{"compound": "10H-zinc(II) sulfide", "method": "r2SCAN", "heat of formation [eV/atom]": -0.98, "measured": "ZnS (F-43m): formation enthalpy = -205.98 kJ/mol, or -1.0674 eV/atom (298 K, more stable of two crystalline forms)"}
{"compound": "chalcopyrite ZnGeSb2", "system": "Pd in an interstitial position", "method": "the study of a defect (r2SCAN, against HSE06's band edges)", "ΔE_f of the defect at midgap under optimal growth conditions for its formation [eV]": 1.40, "formation energy of the interstitial with the Fermi level at midgap, referenced to the pure element [eV]": 0.43}
{"compound": "SrCaGe (001)", "space_group": "Pnma, orthorhombic", "method": "r2SCAN", "remark": "on (001), C next to Ca and Sr, H to Ge", "E_FS(CH4 dissociation, adjacent fragments, r²SCAN) [eV]": 0.04}
{"compound": "Y4BCl5", "space_group": "C2/m, monoclinic", "method": "r2SCAN+rVV10", "G [GPa]": 24, "elastic modulus (E) [GPa]": 59}
{"compound": "CaLu2O4", "space_group": "Pnma, orthorhombic", "method": "HSE06", "calculated bandgap energy [eV]": 5.38}
{"compound": "W3Mo", "space_group": "Fm-3m", "system": "dilute Nb solute", "method": "r2SCAN", "enthalpy of solution of Nb [eV]": -0.43, "solution energy of Nb referenced to its chemical potential at saturation [eV]": 0.02, "Nb impurity relaxation volume Ω_rel [Å3]": 1.6, "solute–vacancy binding energy of niobium [eV]": 0.01}
{"compound": "HgCd2Te2S", "space_group": "Cmc21", "method": "a search for surface states (r2SCAN+rVV10)", "remark": "may differ on a face or cut of like energy", "calculated extent of unoccupied surface states into the band gap [eV]": 0.00, "calculated extent of occupied surface states into the band gap [eV]": 0.00, "calculated total in-gap energy width of surface states [eV]": 0.00}
{"compound": "L12 Pt3Zn", "method": "r2SCAN", "elongation of the equilibrium morphology": 1, "particle flatness (Wulff model)": 1, "fractional area of the dominant set of symmetry-equivalent faces on the Wulff polyhedron [%]": 58, "area-weighted mean surface energy from the Wulff construction [J/m²]": 1.652, "formation energy of a 5 nm nanoparticle [eV/atom]": -0.168, "sphericity of the equilibrium crystal shape": 0.94}
{"compound": "Ca16InV15O48", "space_group": "P-1, triclinic", "method": "r2SCAN+U", "bulk modulus B_0 [GPa]": 182}
{"compound": "12R-Rb2LiFeF6", "space_group": "R-3m", "system": "(11-20) surface", "method": "r2SCAN+U", "surface energy σ [J/m²]": 0.37}
{"compound": "Ruddlesden–Popper Sr3Sn2O7", "space_group": "Cmc21, orthorhombic", "method": "r2SCAN", "average volume per atom [Å^3/atom]": 14.2, "measured": "Sr3Sn2O7 (Cmcm): volume = 14.12 Å³/atom (diffraction)"}
{"compound": "Rh4Be3Si", "space_group": "I4/mmm, tetragonal", "method": "r2SCAN", "average volume per atom [Å^3/atom]": 11.0}
{"compound": "Nd5Co2O12 (11-2)", "space_group": "C2/m, monoclinic", "method": "r2SCAN", "work function [eV]": 5.25}
{"compound": "Th5SiSe5", "space_group": "C2/m, monoclinic", "method": "r2SCAN", "heat of formation [eV/atom]": -1.69}
{"compound": "AgSeO3 (001)", "space_group": "C2/m, monoclinic", "method": "r2SCAN+rVV10", "surface energy σ [J/m²]": 0.18}
{"compound": "Ga15NbSe40", "space_group": "P1, triclinic", "method": "r2SCAN+rVV10", "remark": "the magnetic order is undecided", "maximum on-site magnetic moment [μB]": 1.12, "saturation magnetisation μ_0M_s [T]": 0.02, "magnetic energy difference ΔE = E_other − E_FM (lowest-energy other order) [meV per magnetic atom]": -1}
{"compound": "Na3Ca3AlP4", "space_group": "P63mc, hexagonal", "system": "substitutional vanadium on the Al site", "method": "r2SCAN, against HSE06's band edges", "donor ionization energy ΔE_D from the conduction band edge [eV]": 0.87, "acceptor energy level E_A measured from the top of the valence band [eV]": 1.87, "deepest defect level measured from the nearest band edge [eV]": 0.87}
{"compound": "MgZr4N5", "space_group": "I4/m, tetragonal", "system": "H in an interstitial position", "method": "r2SCAN", "binding energy E_b of one inserted H atom [eV]": -1.54, "change in cell volume induced by one extra hydrogen atom [Å3]": 3.3, "change in the cell's net magnetic moment due to a single hydrogen interstitial [μB]": 0.00}
{"compound": "Gd2Al3Si4", "space_group": "Cmce, orthorhombic", "method": "r2SCAN", "remark": "the magnetic order is undecided", "maximum on-site magnetic moment [μB]": 7.08, "saturation magnetisation μ_0M_s [T]": 1.00, "absolute spin polarisation at the Fermi level [%]": 18, "magnetic energy difference ΔE = E_other − E_FM (lowest-energy other order) [meV per magnetic atom]": 0.0}
{"compound": "Nb3Co (111)", "space_group": "Pm-3n, cubic", "method": "r2SCAN", "F adsorption energy (r2SCAN) [eV]": -2.576}
{"compound": "Sc2ZrCo", "space_group": "Pnma, orthorhombic", "method": "PBEsol", "average volume per atom [Å^3/atom]": 19.4}
{"compound": "Al8As7N", "space_group": "F-43m, cubic", "method": "r2SCAN", "G [GPa]": 48, "elastic modulus (E) [GPa]": 121}
{"compound": "1H-CaAlSi", "space_group": "P-6m2", "system": "no spin", "method": "r2SCAN", "mass per unit volume [g cm⁻³]": 2.36, "cohesive energy E_c [eV/atom]": 3.89, "DOS at the Fermi level [per eV per atom]": 0.319}
{"compound": "Na2ReO3 (10-11)", "space_group": "P63/mcm, hexagonal", "method": "r2SCAN", "surface energy σ [J/m²]": 0.63}
{"compound": "AgCu16Hg8Si7Te24S8 (11-1)", "space_group": "Cm, monoclinic", "method": "r2SCAN+rVV10", "surface energy σ [J/m²]": 0.47}
{"compound": "CaPd4As2 (211)", "space_group": "P42/mnm, tetragonal", "method": "RPBE", "H adsorption energy (RPBE) [eV]": -0.24, "O adsorption energy (RPBE) [eV]": 0.48, "RPBE adsorption energy difference E_ads(H) − E_ads(O) [eV]": -0.72}
{"compound": "double perovskite La2MgGeO6", "method": "HSE06", "calculated bandgap energy [eV]": 5.97}
{"compound": "La2MgAl3", "space_group": "R-3m, rhombohedral", "method": "r2SCAN+rVV10", "G [GPa]": 44, "elastic modulus (E) [GPa]": 106}
{"compound": "Pb4Bi2S7", "space_group": "R-3m", "system": "neutral S vacancy, S-rich", "method": "r2SCAN+rVV10", "formation enthalpy [eV]": 1.92}
{"compound": "Ag8FeSb7S8", "space_group": "Cm", "method": "r2SCAN+rVV10", "mass per unit volume [g cm⁻³]": 5.44, "energy relative to the most stable decomposition products [meV/atom]": 162, "cohesive energy E_c [eV/atom]": 3.14}
{"compound": "MgCd2Se2S", "space_group": "Cmc21, orthorhombic", "method": "derived from a search for surface states (r2SCAN+rVV10)", "remark": "may differ on a face or cut of like energy", "semi-local surface gap normalised to the bulk value, E_g,surf/E_g,bulk [%]": 100}
{"compound": "L21 Co2TiGe (110)", "method": "r2SCAN", "surface energy σ [J/m²]": 2.20}